DFT results

Cd1 Hg1 S4 Zn2 (Cm, No. 8) was studied in GGA-PBE, where its m_h* (harmonic average over directions) equals 0.361 m_0.
Within MACE-MPA-0+D3(BJ) (machine-learned potential), Bi2 S3 Sb2 Te3 (C2/m, No. 12) is found to have a bulk modulus K of 30 GPa.
A (100)-oriented surface of Ag1 Cu1 Ru1 (I4mm, No. 107) (6.6 Å thick layer) was studied in GGA-PBEsol, where its work function equals 4.6 eV.
Within revPBE, a nanosheet of boron nitride (P6̄m2, No. 187) (2-layer) (remark: doubtful) is found to have a VBM depth below vacuum of 5.8 eV.
The point defect V_{Hf}[0] in ordered Hf₀.₄Zr₀.₆N (C2/m, No. 12) (pure-element reservoirs, 30-atom supercell) was studied in SevenNet-0 (machine-learned potential), where its E_form equals 2.8 eV.
Experiment gives CaHCl (P4/nmm) a formation enthalpy of -504.2 kJ/mol (at 298 K). calcium hydride chloride (P6₃/mmc, No. 194) was studied in GGA-PBE, where its E_f equals -1.5 eV per atom.
Within GGA-PBEsol, the (110) surface of zinc-blende AlAs (F-43m) (4.1 Å film) (remark: doubtful: it includes the strain energy of another functional's geometry) is found to have a surface energy per unit area of 0.7 J/m^2.
Within HSE06@PBE, a (100)-oriented surface of Hg2 Mg1 Te3 (I4̄m2, No. 119) (4.6 Å thick layer) is found to have a VBM depth below vacuum of 5.7 eV.
Measurements on Mo1 S2 Se2 W1 (alloy, P63/mmc) find an optical gap of 1.74 eV (nanostructure, UV-Vis absorbance). Within HSE06@PBE, Mo1 S2 Se2 W1 (Cm, No. 8) is found to have a computed direct band gap of 1.838 eV.
Within GGA-PBE, a film with its surfaces parallel to the (110) planes of indium (about 10 Å thick, with lithium in place of the outermost indium) is found to have a computed bandgap energy of 0.0 eV.
Experiment gives bulk RbH (Fm-3m) an optical gap of 4.91 eV (at an unstated temperature, by optical transmission). A (110)-oriented surface of rock-salt rubidium hydride (Fm3̄m, No. 225) (8.4 Å thick layer) was studied in optB86b-vdW, where its computed direct band gap equals 2.349 eV.
Al1 Co1 Mo6 (Pm3̄, No. 200) was studied in GGA-PBE, where its net magnetic moment μ equals 0.1 μB per atom.